Computed values

When scheelite-type ZrSiO4 is calculated with r2SCAN, of the electrons alone, at long wavelengths, the birefringence Δn is 0.011 and the refractive index is 2.056. As measured, ZrSiO4 (zircon, I41/amd) has a size of the birefringence of 0.059 (at 589 nm, high type) and a refractive index of 1.923 (at 589.3 nm, 293 K).
When wurtzite AlN (P63mc) is calculated with r²SCAN, the ε∞ is 4.20, the lowest optical phonon frequency ω_opt(Γ) is 250 cm⁻¹, the maximum zone-center phonon frequency with LO-TO splitting is 924 cm⁻¹ and the average polar-mode frequency ⟨ω⟩ is 653 cm⁻¹. In the lab, AlN (P63mc) shows an electronic permittivity of 4.6.
We ran r²SCAN on La5As4S (I4/m) and found that its B0 is 73 GPa.
When Mg2GeSiN4 (No. 7) (temperature: 600, bands: hse06, carriers: electrons, doping: 19) is calculated with phonons at Γ and the response to a field (r2SCAN), the relative permittivity εr (static, AMSET input) is 8.5 and the effective energy of the polar optical phonons is 97 meV.
When Co2O3 (No. 60) is calculated with r²SCAN, the max. principal κL (300 K, BTE, r2SCAN) is 64.70 W/m-K.
When Na3LaO3 (Pm-3m) is calculated with HSE, the E_f is -2.06 eV/atom.
When the (10-14) facet of Zr2RhAl3 (No. 166) is calculated with r²SCAN, the workfunction is 4.18 eV.
We ran r2SCAN+rVV10 on MgHg4Te5 (No. 82) and found that its D_calc is 7.06 g/cm^3, its E_compound − E_competing phases is 11 meV per atom and its E_coh is 2.05 eV/atom.
We ran G0W0 from HSE06 with spin-orbit coupling on PbSn3O8 (No. 154) (start: HSE06) and found that its calculated electronic band gap is 3.59 eV.
When PtZn2Ga (No. 194) is calculated with r²SCAN, the modulus of rigidity is 48 GPa and the Young's modulus E is 128 GPa.
We ran Meep, on r2SCAN with the gap of HSE06 on BiGaTeO6 (No. 149) (gap: HSE06, wavelength: 589, pitch: 265, height: 471) and found that its efficiency of one zone of a flat lens at a wavelength of 589 nm is 66.3 %.
When the (10-1) surface of Sr2Al2Si3 (C2/m) is calculated with r²SCAN, the workfunction is 3.31 eV.
When ZnMnTe2 (P-4m2) is calculated with r2SCAN+rVV10, the D_calc is 5.30 g/cm^3, the E_compound − E_competing phases is 21 meV per atom and the E_coh is 3.07 eV/atom.
When Cd2Mn3O8 (No. 12) (gap: G0W0, wavelength: 365, period: 100, width: 30, height: 150) is calculated with r2SCAN+U with the gap of VASP's G0W0 from r2SCAN, with independent particles, the index of refraction of the film at 365 nm is 2.90 and the extinction coefficient k of the film at 365 nm is 0.11.
When AlB2-type ScB2 (P6/mmm) (spin-orbit: if heavy) is calculated with r²SCAN, the electrical resistivity of a square nanowire 8 nm wide at 300 K (r2SCAN, with any SOC correction) is 20.0 uOhm cm.
We ran Boltzmann equation in r2SCAN on Sc3AuN (No. 74) and found that its coherence fraction κC/(κP + κC) at 300 K from r2SCAN BTE calculations is 6.00 % and its average phonon linewidth-to-frequency ratio at 300 K from the Boltzmann transport equation with r2SCAN is 1.60 %.
We ran r²SCAN on V2N (No. 164) and found that its calculated electronic band gap is 0.00 eV.
We ran r²SCAN on CaAgGa6 (No. 123) and found that its average volume per atom is 19.7 A^3/atom.
We ran r2SCAN+D4 on the (0001) facet of tetradymite Bi2Te2S and found that its IP is 5.50 eV.
When MgFe(CO3)2 (No. 148) is calculated with r2SCAN+U (remark: the magnetic order is undecided), the magnetic moment per atom is 0.00 Bohr magnetons per atom.
We ran GLLB-SC on YVO4 (No. 141) and found that its calculated difference between the direct and fundamental band gaps (GLLB-SC) is 0.00 eV.
When RbInW2O8 (No. 164) is calculated with HSE, the magnetic moment per atom is 0.00 Bohr magnetons per atom.
We ran GGA-PBEsol on AgCuCdSiSe4 (No. 82) (temperature: 300) and found that its c-axis lattice thermal conductivity at 300 K (BTE, PBEsol) is 1.16 W/m-K.
When MgZn3S4 (No. 215) is calculated with r2SCAN with the gap of HSE06, with independent particles, the extinction coefficient k of the film at 633 nm is 0.00 and the index of refraction of the film at 633 nm is 2.27.
We ran r²SCAN on Hf3TiC4 (Pm-3m) and found that its hyperbolic window width ΔE is 0.00 eV, its chroma C* is 1, its lightness index L* is 72, its CIE a* is 0.00, its color coordinate b* is 1 and its minimum plasma energy over polarizations is 3.51 eV.
When Sr3Ga2O6 (No. 139) is calculated with Boltzmann equation in r2SCAN, the coherence fraction κC/(κP + κC) at 300 K from r2SCAN BTE calculations is 9.69 %, the lattice thermal conductivity anisotropy ratio κ_max/κ_min at 300 K (BTE, r2SCAN) is 1.37, the worst-direction phonon thermal conductivity kph at 300 K (Boltzmann transport, r2SCAN) is 4.52 W/m-K, the average phonon linewidth-to-frequency ratio at 300 K from the Boltzmann transport equation with r2SCAN is 2.97 % and the κl,avg (300 K, phonon BTE, r2SCAN) is 5.64 W/m-K.
When BiZrO4 (No. 2) is calculated with AMSET without the carriers' screening of phonons (r2SCAN's bands fitted to HSE06's, with spin-orbit coupling), the Fröhlich scattering fraction for electrons in the impurity-free crystal at 900 K is 97 %, the thermoelectric power factor (PF) anisotropy ratio, best/worst axis, with electron doping optimised for the best axis (AMSET, T = 900 K) is 1.9, the n-type PF_max at 900 K (AMSET, best axis) is 1.9 μW/(cm K²), the electron conductivity σn at 900 K (10¹⁹ electrons/cm³, AMSET) is 3 S/cm and the electron mobility at n = 10¹⁹ cm⁻³ and 900 K (AMSET) is 2 cm2/V·s.
When BaCaGa4O8 (No. 162) is calculated with r²SCAN, the average volume per atom is 13.7 A^3/atom. In the lab, BaCaGa4O8 (Imm2) shows a volume of 14.01 Å³/atom (293 K, diffraction).
We ran r2SCAN+rVV10 on MnAs2Se4 (No. 12) and found that its B0 is 29 GPa.
When SnGeO4 (Cmmm) is calculated with r²SCAN, the phononic thermal conductivity κph parallel to the crystallographic a axis at 300 K from the BTE at the r2SCAN level is 35.41 W/m-K, the lattice thermal cond. κ_latt ∥ b (T = 300 K, r2SCAN, Boltzmann eq.) is 25.78 W/m-K, the κL along c at 300 K (r2SCAN-BTE) is 38.52 W/m-K, the r2SCAN BTE mean free path Λ50 at 50% thermal conductivity accumulation at 300 K is 67.5 nm, the r2SCAN-BTE orientationally averaged lattice thermal conductivity at 300 K in the isotopically pure limit is 34.54 W/m-K and the 4-phonon to total scattering rate ratio for heat-carrying modes (phonon BTE, r2SCAN, 300 K) is 4.0 %.
We ran r²SCAN on YNb6Sn6 (No. 191) and found that its E_f is -0.36 eV/atom.
When HfV2Ga4 (No. 139) is calculated with r²SCAN, the E_f is -0.44 eV/atom.